First-principles data

Formula, Space group, Case, Method, Remark, Calculated bandgap [eV], experimental value
Ga₃B₂SbN₃As₃, P31m, at 1.5 GPa, GGA-PBEsol, -, 0.00, -
Ag₂PbMo₂O₈, R3̄m, -, PBEsol+U, -, 2.41, -
OsIn₃, P4₂/mnm, -, HSE, -, 0.82, -
Na₂CN₂, C2/m, +2% biaxial strain in the (001) plane, SCAN0, -, 5.21, -
ScTe, P63/mmc, +2% biaxial strain in the (0001) plane, LDA, -, 0.00, -
CdSnZn₂O₄, Pmm2, -, GGA-PBEsol, doubtful: the gap is so narrow that the bands may be crossed or inverted, 0.14, -
MgCdHg₂Se₄, Pmm2, -, SCAN+rVV10, -, 0.44, -
TiO, P6̄2m, -0.75% biaxial strain in the (0001) plane, GFN1-xTB (tight binding), -, 0.00, -
Ti₃FePdNi₃, P4mm, -, HSE, -, 0.00, -
Nb₂Ta₄Mo₃, P3̄m1, -, MS-B86bl, -, 0.00, -
Cd₄OS₃, Pmn2₁, +3% uniaxial strain along [100], LC-ωPBE, -, 6.77, -
MgZn₂O₃, I4̄m2, -, HSE06@PBE, -, 3.24, "MgZn2O3 (alloy, P63mc): band gap = 3.99 eV (film, optical transmission)"
AgHgF5, Immm, -, GGA-PBEsol, -, 0.00, -
V₂Pt₂Se₇Te, P3m1, no spin, r²SCAN, -, 0.00, -
Sr₆IrO, P3̄1m, -, HISS, -, 0.00, -
Ag₅Cu₃, I4mm, -, HSE, -, 0.00, -